Computed values

When zinc-blende AlP in F-43m, no. 216 is calculated with PBE+D3(BJ), the volume per atom is 20.2 Å^3/atom.

When GaAs in P63/mmc (at 1.5 GPa) is calculated with r²SCAN+rVV10 (remark: doubtful: it relaxed to a cell whose proportions differ from the given one's by over 8%), the volume per atom is 24.8 Å^3/atom. In the lab, GaAs (F-43m) at ambient pressure shows a volume of 22.59 Å³/atom (diffraction).

We ran DFT (LDA) on F2STa in P4/mmm, no. 123 and found that its volume per atom is 18.6 Å^3/atom.

We ran SevenNet-0 (machine-learned potential) on laffittite (AgAsHgS3) (+1.6% biaxial strain in the (010) plane) and found that its volume per atom is 24.4 Å^3/atom. Experiment gives unstrained AgAsHgS3 (Cc) a volume of 21.86 Å³/atom (diffraction).

When In3AsSb2 in P3m1 (+1.5% biaxial strain in the (0001) plane) is calculated with DFT-PBEsol, the volume per atom is 33.2 Å^3/atom.

We ran PET-OMAD-S (machine-learned potential) on CsCl-type BrCs in Pm-3m, no. 221 (at 3 GPa) and found that its volume per atom is 33.2 Å^3/atom.

When ordered In0.5Al0.5O in P63/mmc, no. 194 is calculated with DFT-PBEsol, the volume per atom is 11.7 Å^3/atom.

When Ta2Mo2GeSi7 in P4mm is calculated with rev-vdW-DF2, the volume per atom is 14.4 Å^3/atom.

We ran DFT-PBEsol on Fe2Ni9Pt in Cmmm, no. 65 and found that its volume per atom is 11.0 Å^3/atom.

When CaSn in Cmcm, no. 63 is calculated with PET-OMat-S (machine-learned potential), the volume per atom is 30.8 Å^3/atom.

We ran DFT-r2SCAN on TlSe-type InS2Tl in I4/mcm, no. 140 and found that its volume per atom is 26.1 Å^3/atom. Experimentally, InS2Tl (P63/mmc) has a volume of 23.63 Å³/atom (diffraction).

We ran PET-OMat-S+D3(BJ) (machine-learned potential) on AlAsBN in P-6m2, no. 187 (-0.5% biaxial strain in the (0001) plane) and found that its volume per atom is 15.2 Å^3/atom.

We ran MACE-MPA-0 (machine-learned potential) on YSc2In3N6 in Cm and found that its volume per atom is 12.8 Å^3/atom.

When Al2CdHgIn2O8 in Pm, no. 6 is calculated with DFT-PBE, the volume per atom is 12.8 Å^3/atom.

We ran PET-MAD-S 1.6 (machine-learned potential) on Ni3PtSi4 in R3, no. 146 (+2.4% uniaxial strain along [0001]) and found that its volume per atom is 12.1 Å^3/atom.

We ran rev-vdW-DF2 on MoS3TeW in P3m1, no. 156 and found that its volume per atom is 19.9 Å^3/atom.